{"formula": "rock salt cobalt monoxide", "sg": "#225", "observed": "volume = 9.65 Å³/atom (diffraction)", "xc": "hybrid DFT (HSE06)", "mean atomic volume [Å3/atom]": 9.6}
{"formula": "IrTiInO5", "sg": "#156", "xc": "r2SCAN+U", "mean atomic volume [Å3/atom]": 11.8}
{"formula": "Zn5N3", "sg": "R-3m", "xc": "DFT (r2SCAN)", "mean atomic volume [Å3/atom]": 13.1}
{"formula": "Tc7SiO24", "sg": "#148", "xc": "DFT (r2SCAN)", "mean atomic volume [Å3/atom]": 11.8}
{"formula": "BaAl(BO3)F2", "sg": "P63/m", "observed": "volume = 12.12 Å³/atom (diffraction)", "xc": "DFT (r2SCAN)", "mean atomic volume [Å3/atom]": 12.1}
{"formula": "Nb8Fe7IrSb8", "sg": "F-43m", "xc": "DFT (r2SCAN)", "mean atomic volume [Å3/atom]": 17.7}
{"formula": "Sn3Cu2SiN4", "sg": "#4", "xc": "r2SCAN+rVV10", "mean atomic volume [Å3/atom]": 17.9}
{"formula": "Pt2ZrSe4", "sg": "P21/m", "xc": "r2SCAN+rVV10", "mean atomic volume [Å3/atom]": 20.1}
{"formula": "Ga3Pd4Y", "sg": "#194", "xc": "DFT (r2SCAN)", "mean atomic volume [Å3/atom]": 16.5}
{"formula": "caesium selenide", "sg": "#225", "xc": "DFT (r2SCAN)", "mean atomic volume [Å3/atom]": 50.2}
{"formula": "IrTiGaO5", "sg": "#9", "xc": "r2SCAN+U", "mean atomic volume [Å3/atom]": 10.5}
{"formula": "Mn5Mg6Li27N22", "sg": "#1", "xc": "r2SCANh", "mean atomic volume [Å3/atom]": 9.8}
{"formula": "HfNiY3N5", "sg": "#12", "xc": "DFT (r2SCAN)", "mean atomic volume [Å3/atom]": 12.8}
{"formula": "Al6Ga2Co", "sg": "#189", "xc": "DFT (r2SCAN)", "mean atomic volume [Å3/atom]": 15.6}
{"formula": "YKGe", "sg": "#62", "xc": "DFT (r2SCAN)", "mean atomic volume [Å3/atom]": 30.3}
{"formula": "Fe9Cd3O16", "sg": "#9", "xc": "r2SCAN+U", "mean atomic volume [Å3/atom]": 11.6}
{"formula": "YNiRuIrPdZn", "sg": "Cm", "xc": "DFT (r2SCAN)", "mean atomic volume [Å3/atom]": 15.3}
{"formula": "Be5SiP2", "sg": "#119", "xc": "r2SCAN+rVV10", "mean atomic volume [Å3/atom]": 12.8}
{"formula": "Y2C3Sb", "sg": "C2/m", "xc": "r2SCAN+rVV10", "mean atomic volume [Å3/atom]": 18.1}
{"formula": "MgGd2O4", "sg": "#11", "xc": "DFT (r2SCAN)", "mean atomic volume [Å3/atom]": 13.4}
{"formula": "tin carbide", "sg": "#166", "xc": "r2SCAN+rVV10", "mean atomic volume [Å3/atom]": 16.5}
{"formula": "ScMnN2", "sg": "#26", "xc": "DFT (r2SCAN)", "mean atomic volume [Å3/atom]": 10.5}
{"formula": "IrTiSi", "sg": "#62", "xc": "DFT (r2SCAN)", "mean atomic volume [Å3/atom]": 14.5}
{"formula": "CaLa2ZrSe6", "sg": "Pnnm", "xc": "r2SCAN+rVV10", "mean atomic volume [Å3/atom]": 25.9}
{"formula": "Sc2GaTiO5", "sg": "Cm", "xc": "r2SCAN+U", "mean atomic volume [Å3/atom]": 13.3}
{"formula": "GaInO", "sg": "#61", "xc": "DFT (r2SCAN)", "mean atomic volume [Å3/atom]": 19.0}
{"formula": "CaAgVO4", "sg": "Cmcm", "case": "no spin", "observed": "CaAgVO4 (Pnma): volume = 13.83 Å³/atom (diffraction)", "xc": "r2SCAN+U", "mean atomic volume [Å3/atom]": 13.9}
{"formula": "ZrZnBa2S5", "sg": "#2", "xc": "DFT (r2SCAN)", "mean atomic volume [Å3/atom]": 25.4}
{"formula": "NbNiAg3O5", "sg": "#12", "xc": "r2SCAN+U", "mean atomic volume [Å3/atom]": 13.4}
{"formula": "AuCuGeSe3", "sg": "#9", "xc": "r2SCAN+rVV10", "mean atomic volume [Å3/atom]": 23.0}
{"formula": "MoZr2CuN4", "sg": "#1", "xc": "DFT (r2SCAN)", "mean atomic volume [Å3/atom]": 12.3}
{"formula": "VSbO4Se", "sg": "#4", "xc": "r2SCAN+U+rVV10", "mean atomic volume [Å3/atom]": 13.8}